Formula	Space group	Case	Theory	Result	measured
CaCdIn(OH)S3	No. 166	-	HSE06+D3	computed band gap Eg 2.1 eV	-
TlInTeO6(110) surface	No. 113	-	r2SCAN+rVV10	work function φ 7.6 eV	-
MgRh2Ga(20-23) surface	No. 194	-	DFT-r2SCAN	specific surface energy 1.5 J/m^2	-
Rb2Y2Ti3O10	No. 14	-	DFT-r2SCAN	shear modulus μ 50 GPa; E-modulus 128 GPa	-
LaCu3Al2Ta2O12	Pn-3	-	DFT-r2SCAN	incompressibility 221 GPa	-
ZrTiBi	No. 139	-	r2SCAN+rVV10	average volume per atom 22 Å3/atom	-
HfGe2MoTe3O2F16	No. 5	-	DFT-HSE06	computed lowest direct bandgap 2.79 eV	-
AlCrO3	No. 194	-	DFT-HSE06	computed band gap Eg 5.0 eV	-
Ca10Ti9H4O26	No. 6	-	r2SCANh	computed band gap Eg 3.1 eV	-
Rb3BiO	Cm	interstitial H	the study of a defect (r2SCAN+rVV10, against HSE06's band edges)	E_form (mid-gap Fermi level, growth conditions favoring the defect) 1.08 eV	-
CsNb3Sn5(0001) surface	No. 191	-	r2SCAN+rVV10	specific surface energy 0.5 J/m^2	-
Sc5C2O3	No. 12	-	DFT-r2SCAN	net spin moment 0.0 μ_B/atom	-
rock-salt CdS	Fm-3m	-	DFT-r2SCAN	incompressibility 82 GPa	CdS (P63mc): bulk modulus = 62 GPa
RbBa7Zr8O24	No. 221	-	DFT-r2SCAN	ΔEf -3.5 eV per atom	-
PbS(011) surface	No. 62	-	r2SCAN+rVV10	specific surface energy 0.3 J/m^2	-
W4PoTe11O48	No. 2	-	r2SCANh	computed band gap with SOC 2.71 eV; theoretical density 6.85 g/cc; decomposition energy (negative if stable) 38 meV/atom	-